DFT results

cubic Cs2RuF6 (Fm-3m) / r2SCAN / volume per atom: 20.3 Å³ per atom
Sr2Mg2ZnGa3Si4 (Cm) / PET-OMat-S (machine-learned potential) / volume per atom: 20.6 Å³ per atom
In3Ga2As5 (C2) / PBEsol / volume per atom: 25.9 Å³ per atom
VRh3 (Pm-3m), +1.6% biaxial strain in the (001) plane / PBEsol / volume per atom: 13.5 Å³ per atom [expt.: unstrained VRh3 (Pm-3m): volume 13.66 Å³/atom (diffraction)]
tetragonal Cu2ZnGaTe4 (I-4), ε_[100] = -0.5%, uniaxial / HSE06 / volume per atom: 27.2 Å³ per atom
InBiSe2 (C2/c) / MACE-MPA-0 (machine-learned potential) / volume per atom: 29.4 Å³ per atom
monoclinic Zn4SSe3 (Pc) / HSE06 / volume per atom: 22.3 Å³ per atom
V6WFe (Amm2), -0.5% biaxial strain in the (001) plane / HSE06 / volume per atom: 12.9 Å³ per atom
rhombohedral Ta2Nb2VC5 (R3m), (0001) in-plane biaxial strain of +0.75% / PBEsol / volume per atom: 10.7 Å³ per atom
monoclinic YIn2AlN4 (C2/m) / PBEsol / volume per atom: 12.0 Å³ per atom
SrNa2SiTe4 (I222) / HSE06 / volume per atom: 34.2 Å³ per atom
monoclinic K2TaNbO6 (Cm), ε_[001] = -1%, uniaxial / PET-OMAD-S (machine-learned potential) / volume per atom: 12.7 Å³ per atom
tetragonal Ir5CoAl4 (P4/mmm), pressurized to 10 GPa / PET-OMat-S (machine-learned potential) / volume per atom: 13.1 Å³ per atom
hexagonal Cr4AlN3 (P6_3/mmc) / PBEsol / volume per atom: 9.7 Å³ per atom
Mo4Al (I4/m) / EAM (force field) / volume per atom: 16.0 Å³ per atom
orthorhombic BaSrMgS2I2 (Cmcm) / PBEsol / volume per atom: 29.7 Å³ per atom
C6N12O16 (P21/c), at 3 GPa / HSE06+D3 / volume per atom: 10.5 Å³ per atom [expt.: C6N12O16 (P21/c) at ambient pressure: volume 12.14 Å³/atom (298 K, diffraction)]
orthorhombic gallium vanadate (Cmcm) / r2SCAN / volume per atom: 11.5 Å³ per atom
CsNa2As (Pmmn) / HSE06 / volume per atom: 34.0 Å³ per atom
Hf5NbC3 (P31m) / optB86b-vdW / volume per atom: 15.8 Å³ per atom
CdMg7S5Se3 (P3m1) / SevenNet-0 (machine-learned potential) / volume per atom: 24.9 Å³ per atom
GeSiC (P-3m1), -2.4% biaxial strain in the (0001) plane / GFN1-xTB (tight binding) / volume per atom: 15.5 Å³ per atom
trigonal Ru2BiO6 (P-31m) / PBEsol / volume per atom: 12.5 Å³ per atom
tetragonal BeMnSe2 (I-42d) / PBEsol / volume per atom: 19.8 Å³ per atom
tetragonal Ta4Ni (I4/m) / HSE06 / volume per atom: 16.7 Å³ per atom
Sc2Bi4O9 (C2/m) / r2SCAN / volume per atom: 16.2 Å³ per atom
rhombohedral MgLu2HfO6 (R3) / r2SCAN / volume per atom: 12.4 Å³ per atom
cubic Cd2Gd (Fd-3m) / SevenNet-0 (machine-learned potential) / volume per atom: 24.8 Å³ per atom
PbCdS2 (P3m1) / rSCAN / volume per atom: 29.8 Å³ per atom
tetragonal K2NiCl5 (I4mm) / LDA / volume per atom: 23.9 Å³ per atom
rhombohedral LaOH (R-3m) / MACE-MPA-0 (machine-learned potential) / volume per atom: 15.7 Å³ per atom
orthorhombic Ca3Cu2O5 (Immm) / PET-MAD-S 1.6 (machine-learned potential) / volume per atom: 12.1 Å³ per atom